Computed values

Formula, Symmetry, System, Method, Remark, Result, lab value
InBi, No. 11, -, r²SCAN, -, mean density of states in a window of roughly ±0.4 eV centred on E_F 0.470 states/eV per atom, -
BaLaP2O8, No. 164, -, r²SCAN, -, mean density of states in a window of roughly ±0.4 eV centred on E_F 0.805 states/eV per atom, -
C28H10F8Se4, No. 14, -, HSE06+D3, -, calculated minimum direct energy gap 2.289 eV, -
Pb3P2Se6, No. 147, -1% uniaxial strain along [1-100], HSE, -, calculated minimum direct energy gap 1.898 eV; strain energy 0.265 meV/atom; axial stress under uniaxial loading (tensile positive) -0.255 GPa, -
Ca3Bi2, No. 167, -, GGA-PBEsol, -, theoretical density 4.724 g/cm^3; nearest-neighbor distance averaged over all atoms 3.125 Å; a-axis lattice constant 8.135 Å; lattice constant c 19.81 Å; mean Ca-site bond distance (CN = 4) 3.172 Å, -
Ni2SSe, No. 119, -, SCAN, -, mean density of states in a window of roughly ±0.4 eV centred on E_F 0.575 states/eV per atom, -
SrNiPdGaSi, No. 28, -, HSE, -, calculated energy gap 0.0 eV, -
Zr4RuAlC2, No. 187, -, MS1, -, V/N 16 A^3/atom, -
SmNiSi, I41md, -, HSE, -, calculated energy gap 0.0 eV, -
Co7Ni5, Pmm2, +2% uniaxial strain along [001], HSE, doubtful: the cell isn't fully relaxed, V/N 12 A^3/atom, -
GdBi2O4Cl, P4/mmm, "-3% biaxial strain in the (001) plane, other dimensions held", HSE, -, calculated energy gap 2.6 eV, "unstrained GdBi2O4Cl (P4/mmm): band gap 2.34 eV (powder, diffuse reflectance)"
ZrMnPd6, No. 123, -, HSE, doubtful: it includes the strain energy of another functional's geometry, formation enthalpy -0.8 eV atom⁻¹, -
Ba2CaNAs, No. 123, -, B1WC, -, V/N 28 A^3/atom, -
LaYAl2O6, No. 123, -, DD-RSH-CAM, -, calculated energy gap 5.6 eV, -
NpCuNO, No. 129, -, GGA-PBEsol, -, mean density of states in a window of roughly ±0.2 eV centred on E_F 1.481 states/eV per atom; degree of spin polarisation around E_F 99.43 %; maximum atom-resolved spin moment 3.157 μB, -
montroydite (HgO), No. 62, -1.6% uniaxial strain along [010], DD-r²SCANH, -, calculated minimum direct energy gap 2.809 eV; median optical transition energy E_med 7.043 eV, -
PuPd3C, No. 221, -, r²SCAN, doubtful; without LO-TO splitting, highest phonon wavenumber at q = 0 (without LO–TO splitting) 373 cm-1, -
Mg2Zn4Se4TeS, Cm, -, DFT-LDA, -, calculated energy gap 1.5 eV, -
Be2SnSiP4, No. 82, -, PET-OMAD-S (machine-learned potential), -, Hill-averaged shear modulus G_H 52.36 GPa; E_Hill 129.9 GPa; second-order elastic constant C11 134.4 GPa; second-order elastic constant C12 57.23 GPa; second-order elastic constant C13 58.33 GPa; second-order elastic constant C33 132.8 GPa, -
Kr, No. 225, +2% biaxial strain in the (111) plane, HSE06+BSE, -, E_b^exc of the direct-exciton ground state 2.062 eV; first bright exciton energy E_X 6.555 eV; refractive index at 589 nm including excitonic effects 1.469, "unstrained Kr (fcc, Fm-3m): exciton binding energy 1.53 eV (Wannier series Rydberg from n>1 states; n=1 exciton deviates, exciton series spectra); unstrained Kr (solid, Fm-3m): refractive index 1.346 (at 546.1 nm, solid at the triple point)"
AuAl2S3I, No. 8, -, HSE, -, calculated energy gap 2.3 eV, -
Ba2TlPCl2, No. 187, -, DFT-LDA, -, calculated energy gap 0.5 eV, -
NbV5, P-3m1, -2% uniaxial strain along [0001], r²SCAN, -, V/N 14 A^3/atom, -
Ti2NiZn5, No. 139, -0.5% biaxial strain in the (110) plane, r²SCAN, -, strain perpendicular to the (110) plane 0.666 %, -